Simulation summary

DFT (r2SCAN) run on Hf3SbAs2 in P63/mmc, (20-21) surface finished: surface energy σ = 1.11 J/m^2
r2SCAN+rVV10 run on CsTlCrGeBr6 in I4/m (remark: the magnetic order is undecided) finished: magnetic moment per atom = 0.40 μ_B/atom
r2SCAN+U run on Cr2O3(PO4) in P1 finished: volume = 13.6 Å3/atom
r2SCAN+rVV10 run on CuCoIn2Se5 in I-42d finished: D_calc = 5.59 g cm⁻³, energy relative to the most stable decomposition products = 83 meV per atom, cohesive energy = 3.55 eV/atom, total DOS at the Fermi energy = 0.58 per eV per atom
r2SCAN+rVV10 run on Ni3In2Bi5 in P2/m finished: D_calc = 9.57 g cm⁻³, energy relative to the most stable decomposition products = 32 meV per atom, cohesive energy = 3.33 eV/atom, total DOS at the Fermi energy = 0.36 per eV per atom
DFT (r2SCAN) run on BaTiS3(010) surface in Cc finished: surface energy σ = 0.33 J/m^2
DFT (r2SCAN) run on GaSiBO5 in Cmcm finished: D_calc = 4.23 g cm⁻³, energy relative to the most stable decomposition products = 202 meV per atom, cohesive energy = 5.88 eV/atom
r2SCAN+U run on BaNi2SiO6 in P21/m (remark: the magnetic order is undecided) finished: magnetic moment per atom = 0.10 μ_B/atom
r2SCAN+U run on Mn4O3(SO4) in P1 finished: volume = 16.0 Å3/atom
DFT (r2SCAN) run on K2HgSn in Cmcm finished: formation energy per atom = -0.33 eV/atom
a test of r2SCAN+U's magnetic order (no splitting calculated) run on Li4Cr3Nb2V3O16 in Cm (remark: not an altermagnet) finished: average altermagnetic spin splitting (HSE06) = 0.000 eV
r2SCAN+rVV10 run on Cu4(SO4)Se in P4/n finished: D_calc = 4.70 g cm⁻³, energy relative to the most stable decomposition products = 123 meV per atom, cohesive energy = 4.05 eV/atom
DFT (r2SCAN) run on CsAgI2(131) surface in Cmcm (remark: perhaps lowered by a distortion) finished: surface energy σ = 0.20 J/m^2
DFT (r2SCAN) run on Nb3TcO10 in C2/m finished: max. atomic moment = 1.12 μ_B, saturation magnetisation μ_0M_s = 0.00 T, energetic preference for ferromagnetism over the lowest-lying alternative ordering = -196.4 meV per magnetic atom
r2SCAN+U run on Li2V(PO4)F2 in P21/m finished: volume = 12.5 Å3/atom
DFT (PBEsol) run on ScTi4Mn2 in I4/mmm finished: volume = 15.2 Å3/atom
DFT (r2SCAN) run on Mn2Co2Al3 in I4/mmm finished: volume = 12.3 Å3/atom
DFT (PBEsol) run on scheelite-type HoVO4 finished: volume = 11.5 Å3/atom; vs experimental value: HoVO4 (I41/amd): volume 12.98 Å³/atom (diffraction)
DFT (r2SCAN) run on SrFeAsO in Imm2 finished: volume = 17.6 Å3/atom
r2SCAN+rVV10 run on Cs2V2As2S in Cmmm finished: max. atomic moment = 1.76 μ_B, saturation magnetisation μ_0M_s = 0.00 T, absolute value of the spin polarization at EF = 0.00 %, energetic preference for ferromagnetism over the lowest-lying alternative ordering = -15 meV per magnetic atom
r2SCAN+rVV10 run on Zr(HPO4)F2 in P-1 finished: D_calc = 3.58 g cm⁻³, energy relative to the most stable decomposition products = 45 meV per atom, cohesive energy = 5.66 eV/atom
DD-r2SCANH with spin-orbit coupling run on Y2O3 in Fddd finished: DD-r2SCANH minimum direct gap minus fundamental gap = 0.23 eV
r2SCAN+rVV10 run on B2O3 in P63 finished: formation energy per atom = -2.48 eV/atom; vs experimental value: B2O3 (phase not stated): formation enthalpy -1272.8 kJ/mol (298 K)
DFT (r2SCAN) run on V2SiO4 in Fd-3m finished: D_calc = 4.66 g cm⁻³, energy relative to the most stable decomposition products = -13 meV per atom, cohesive energy = 6.25 eV/atom